InSr2 (space group Pnma), spin-orbit: if heavy by r2SCAN meta-GGA => ω_log (r2SCAN, with any SOC correction) 6.3 meV, London magnetic penetration depth of the defect-free crystal (r2SCAN plus any SOC correction) 151 nm, clean-limit coherence length (r2SCAN, with any SOC correction) 1836 nm, r2SCAN λ⟨ω²⟩ with spin-orbit correction where applied 29 meV²
CaFe3Na4O16P4 (space group P-1) by r2SCAN+U => cell volume per atom 11 Å3/atom
NRuSc3 (space group Pm-3m), (100) surface by r2SCAN meta-GGA => specific surface energy 1.4 J/m²
ordered Zr0.75Ti0.25N (space group R-3m) by r2SCAN meta-GGA => net magnetization 0.0 μ_B/atom
O11Sc2Si4 (space group P-1) by r2SCAN meta-GGA (remark: without LO-TO splitting) => top zone-centre optical mode 1167 cm-1
CdTe (cadmium telluride) (space group P42/mnm) by r2SCAN+rVV10 => ρ_calc 5.47 g/cm^3, cohesive energy 2.38 eV per atom [experiment: CdTe (F-43m): density 5.85 g/cm³ (300 K), cohesive energy 2.06 eV per atom (heats of formation)]
AsHfIr (space group Pnma), (210) surface by r2SCAN+rVV10 => specific surface energy 1.5 J/m²
Ga2MgSe2Te2 (space group R-3m) by r2SCAN+rVV10 => shear elastic modulus 19 GPa, modulus of elasticity 47 GPa
Se4Sn2Zr (space group C2/m) by r2SCAN+rVV10 => formation energy -0.9 eV per atom
GaYZn (space group P63mc), (10-13) surface by r2SCAN meta-GGA => specific surface energy 1.4 J/m²
CuTiO3 (copper titanate) (space group C2/m) by r2SCAN+U => net magnetization 0.0 μ_B/atom
CsAlO2 (cesium aluminate) (space group I41/amd) by r2SCAN meta-GGA => formation energy -2.7 eV per atom
osarsite (AsOsS) (space group P21/c) by r2SCAN+rVV10 => K0 190 GPa
Ca3SnO2 (space group P63/mmc) by r2SCAN meta-GGA => ρ_calc 4.07 g/cm^3, energy above the convex hull of competing phases 130 meV/atom, cohesive energy 4.80 eV per atom, DOS at EF 0.13 per eV per atom
SiP (silicon phosphide) (space group R3m) by HSE06 hybrid DFT => calculated minimum direct band gap 2.67 eV [experiment: SiP (Cmc21): band gap 1.71 eV]
beta-zirconium molybdate by HSE06 hybrid DFT => formation energy -2.4 eV per atom
Sb2S5 (space group P21) by r2SCAN+rVV10 => formation energy -0.2 eV per atom
MoTe12W5 (space group P-62m), temperature: 300 by r2SCAN+rVV10 => lattice thermal conductivity along [001] at 300 K obtained by solving the BTE with r2SCAN force constants 2.12 W/(m K)
MgHg2CdSe4 (space group I-42m) by r2SCAN+rVV10 => LTC in the direction of easiest heat flow at 300 K from the phonon Boltzmann equation at the r2SCAN level 0.72 W/(m K)
CdSe3Zn2 (space group Cmc21) by HSE06 hybrid DFT => calculated minimum direct band gap 2.14 eV, calculated band-gap energy (incl. SOC) 2.00 eV
AlCo3O6 (space group R3) by r2SCAN meta-GGA => K0 272 GPa
Fe2NSiV3 (space group Fd-3m) by r2SCAN meta-GGA => net magnetization 0.0 μ_B/atom
Nb2CH (space group P3m1) by r2SCAN meta-GGA => formation energy -0.6 eV per atom
C2NbTi (space group P4/mmm) by linear response in r2SCAN => electron-phonon coupling constant λ (r2SCAN) 0.57